Computed values

PET-MAD-S 1.6 (machine-learned potential) predicts that InAl2PSb2 (P3m1) has a lowest zone-center optical phonon frequency (negative if imaginary) of 39.42 cm-1, an average κL at 300 K of 13.29 W/m-K, a phonon thermal conductivity perpendicular to the c-axis at 300 K of 15.29 W/m-K, a κL along the c axis at 300 K of 9.297 W/m-K and a directionally averaged lattice thermal conductivity at 300 K without isotope scattering of 13.41 W/m-K.
DFT-PBEsol gives Hf₂TaNi (P4/mmm, No. 123) a lowest zone-center optical phonon frequency (negative if imaginary) of 91.50 cm-1.
BLYP+D3(BJ) gives zinc-blende ZnS (+4.5% shear deformation between [110] and [001]) a lowest zone-center optical phonon frequency (negative if imaginary) of 276.3 cm-1, an average ε∞ of 5.899 and a directionally averaged long-wavelength refractive index of 2.429. In experiments on unstrained ZnS (F-43m), the refractive index is 2.364 (at 600 nm, minimum deviation in a prism). In experiments on unstrained ZnS (cubic, F-43m), the electronic permittivity is 5.1 (298 K).
HSEsol gives Ta₂CrIr (P4/mmm, No. 123) a lowest zone-center optical phonon frequency (negative if imaginary) of 113.7 cm-1.
DFT-PBEsol predicts that Al₂PAs (Pmc2₁, No. 26) (uniaxially strained by +0.5% along [100]) has a lowest zone-center optical phonon frequency (negative if imaginary) of 70.52 cm-1, an average κL at 300 K of 37.42 W/m-K and a directionally averaged lattice thermal conductivity at 300 K without isotope scattering of 37.42 W/m-K.
hybrid DFT (HSE06) gives Ta₅Cu (Cmmm, No. 65) a lowest zone-center optical phonon frequency (negative if imaginary) of 78.76 cm-1.
DFT (r2SCAN) predicts that Ca₆S₅Se (C2/m, No. 12) (external pressure of 4 GPa) has a lowest zone-center optical phonon frequency (negative if imaginary) of 136.1 cm-1, an average ε∞ of 4.807 and a directionally averaged long-wavelength refractive index of 2.193.
DFT (r2SCAN) predicts that Zn3Y (Pm-3m) has a lowest zone-center optical phonon frequency (negative if imaginary) of 51.37 cm-1.
DFT-PBEsol predicts that Ge2N2O (Cmc21) (+3% uniaxial strain along [010]) has a lowest zone-center optical phonon frequency (negative if imaginary) of 136.8 cm-1, an average ε∞ of 4.159 and a directionally averaged long-wavelength refractive index of 2.039. Experimentally, Ge2N2O (phase not stated) has a refractive index of 1.8 (film, GeO2 layer nitrided by long ammonia anneal).
EAM (force field) gives Cu₂Al (C2/m, No. 12) (in the Ag₂Al lattice) a lowest zone-center optical phonon frequency (negative if imaginary) of 33.17 cm-1.
DFT (r2SCAN) predicts that PbSi3O8 (P2/m) has a lowest zone-center optical phonon frequency (negative if imaginary) of 137.2 cm-1, an average κL at 300 K of 16.55 W/m-K and a directionally averaged lattice thermal conductivity at 300 K without isotope scattering of 16.63 W/m-K.
DFT (r2SCAN) predicts that NaTl₃Br₄ (Cmmm, No. 65) (uniaxially strained by +2% along [010]) has a lowest zone-center optical phonon frequency (negative if imaginary) of 23.57 cm-1, an average ε∞ of 4.072 and a directionally averaged long-wavelength refractive index of 2.018.
rVV10 predicts that SnGeBi₂Te₅ (R3m, No. 160) (uniaxially strained by +1.6% along [1-100]) has a lowest zone-center optical phonon frequency (negative if imaginary) of 21.78 cm-1.
DFT (r2SCAN) predicts that BaFeZnF6 (P312) (remark: doubtful: the result may have an error that comes from the set-up or the analysis) has a lowest zone-center optical phonon frequency (negative if imaginary) of -597.4 cm-1.
DFT (r2SCAN) predicts that Co₂RhNi₃Mg₆ (Immm, No. 71) ((001) biaxial strain, ε∥ = +2%, ε⊥ = 0) has a lowest zone-center optical phonon frequency (negative if imaginary) of 77.71 cm-1.
HISS gives MnAl3 (Pm-3m) (at 12 GPa) (remark: doubtful) a lowest zone-center optical phonon frequency (negative if imaginary) of 243.8 cm-1.